Computed values

[r2SCAN] KNaI₂ (R3̄m, No. 166), -3% isotropic strain within the (0001) plane: computed E_g^dir = 4.431 eV
[GW (G0W0 from PBE)] Ba2SnTiO6 (Fm-3m): computed E_g^dir = 4.231 eV
[HSE06] Al₂InGaO₆ (P3̄m1, No. 164): computed E_g^dir = 4.544 eV
[GLLB-SC] Sn₃Ge₅S₄Se₄, nanosheet, +1% in-plane biaxial strain: computed E_g^dir = 1.579 eV
[PBE0] BaSrF4 (P4/nmm): computed E_g^dir = 9.680 eV
[GFN1-xTB (tight binding)] AlB₃N₂P₂ (R3m, No. 160) (remark: doubtful: the gap is so narrow that the bands may be crossed or inverted): computed E_g^dir = 0.132 eV
[r²SCAN+rVV10] Mg2HgZnS4 (Cm): computed E_g^dir = 1.803 eV
[HSE06@PBE] pyrochlore In₂Si₂O₇, using the In₂Ge₂O₇ cell parameters: computed E_g^dir = 3.353 eV
[HSE06@PBE] GeSn₃O₄ (Cm, No. 8), pressure: 2 GPa: computed E_g^dir = 2.400 eV
[HSE06@PBE] AlTaO₄ (Cmmm, No. 65), +5.4% shear, axes [100] and [001]: computed E_g^dir = 3.734 eV
[PW91] Al₃PAs₂ (P3m1, No. 156), +1% isotropic strain within the (0001) plane: computed E_g^dir = 2.048 eV
[optB86b-vdW] Ca₂TiSnO₆ (P4/mmm, No. 123): computed E_g^dir = 2.425 eV
[HSE06@PBE] wurtzite MgO (P63mc), at 4.5 GPa: computed E_g^dir = 5.189 eV; vs lab value: MgO (Fm-3m) at ambient pressure: band gap 7.8 eV
[r2SCAN] Ca₂Sc₂CAs₂ (P6̄m2, No. 187) (remark: doubtful: the gap is so narrow that the bands may be crossed or inverted): computed E_g^dir = 0.060 eV
[PBEsol] Cu₃NbSe₂S₂ (Cmm2, No. 35): computed E_g^dir = 1.888 eV
[PBEsol] high tridymite (SiO₂), -1% isotropic strain within the (0001) plane: computed E_g^dir = 5.454 eV; vs lab value: unstrained SiO2 (P42/mnm): optical gap 8.75 eV (single crystal, 290 K, optical absorption threshold)